Crystal, Space group, Functional, Result, measured
Rh2Sb, Fm-3m, AM05, atomic volume 18.1 Å³/atom, Rh2Sb (Pnma): volume 15.89 Å³/atom (diffraction)
Mg2CdZnO4, I-42m, r2SCAN+D3(BJ), hole conductivity effective mass (directional harmonic mean) 0.854 m₀, -
ordered Ga0.2Al0.8P, I-4m2, DFT-PBEsol, static dielectric constant ε0 10.9, -
NaFeO3, R-3, DFT-PBEsol, largest local spin magnetic moment μ_spin 2.062 μ_B, -